Calculated properties

* ordered Cd0.5Zn0.5Se (I-42d, no. 122): PBE incompressibility 51 GPa
* Ge5Si9 (Cm, no. 8): GFN1-xTB (tight binding) incompressibility 79 GPa
* rock-salt ZrN: r2SCAN incompressibility 264 GPa; vs experiment: bulk modulus = 248 GPa
* B2 TiRu (Pm-3m): PBE incompressibility 215 GPa
* tungsten molybdenum chromium nitride (W2MoCrN4) (P-3m1, no. 164): SevenNet-0 (machine-learned potential) incompressibility 385 GPa
* titanium selenide (TiSe2) (P-3m1, no. 164), at the lattice parameters of SnSe2: PBE+D3(BJ) incompressibility 9 GPa
* yttrium indium nitride (Y2InN3) (P-3m1, no. 164), at a pressure of 10 GPa: PET-OMat-S (machine-learned potential) incompressibility 192 GPa
* Nb3Mo3CuAl intermetallic (R3, no. 146): MACE-MPA-0 (machine-learned potential) incompressibility 185 GPa
* cadmium selenide (CdSe) (Fm-3m, no. 225), initial structure: rock salt: revPBE+D3(BJ) incompressibility 71 GPa; vs experiment: bulk modulus = 74 GPa (6-coordinate, high-pressure phase)
* ordered Sn0.1Si0.9 (R3m, no. 160): PET-OMAD-S (machine-learned potential) incompressibility 80 GPa
* titanium palladium silicide (TiPdSi) (F-43m, no. 216): PBE incompressibility 152 GPa
* ordered Zr0.25Ti0.75Si (Pmmm, no. 47): SevenNet-l3i5 (machine-learned potential) incompressibility 119 GPa
* Pd7Cu3 intermetallic (C2, no. 5): PET-OMat-S (machine-learned potential) incompressibility 154 GPa
* lead tin oxide (PbSnO2) (P4/nmm, no. 129): vdW-DF-C09 incompressibility 35 GPa
* Pt (Fm-3m): SevenNet-0 (machine-learned potential) incompressibility 251 GPa; vs experiment: bulk modulus = 277 GPa (isothermal)
* niobium tungsten oxide (NbWO4) (Cmmm, no. 65): PET-OMAD-S (machine-learned potential) incompressibility 264 GPa
* ordered Zr0.5Ti0.5SSe (P3m1, no. 156): MACE-MPA-0+D3(BJ) (machine-learned potential) incompressibility 44 GPa
* lutetium yttrium aluminum oxide (LuYAl2O6) (Imm2, no. 44): PBEsol incompressibility 200 GPa
* titanium oxide (TiO2) (Fd-3m, no. 227): PBEsol incompressibility 96 GPa; vs experiment: TiO2 (rutile, P42/mnm): bulk modulus = 216 GPa (isothermal)
* AsSb3STe5 (R3m, no. 160): MACE-MPA-0+D3(BJ) (machine-learned potential) incompressibility 41 GPa
* ordered Cd0.5Zn0.5O (R-3m, no. 166): PBE incompressibility 160 GPa
* GeTe (P63/mmc, no. 194): LAK incompressibility 42 GPa; vs experiment: GeTe (R3m): bulk modulus = 36.7 GPa (resonant ultrasound spectroscopy at room temperature)
* V3Fe3Ga2C2 (P-4m2): MACE-MPA-0 (machine-learned potential) incompressibility 196 GPa
* AuIn2 intermetallic (P-3m1, no. 164): PBE incompressibility 46 GPa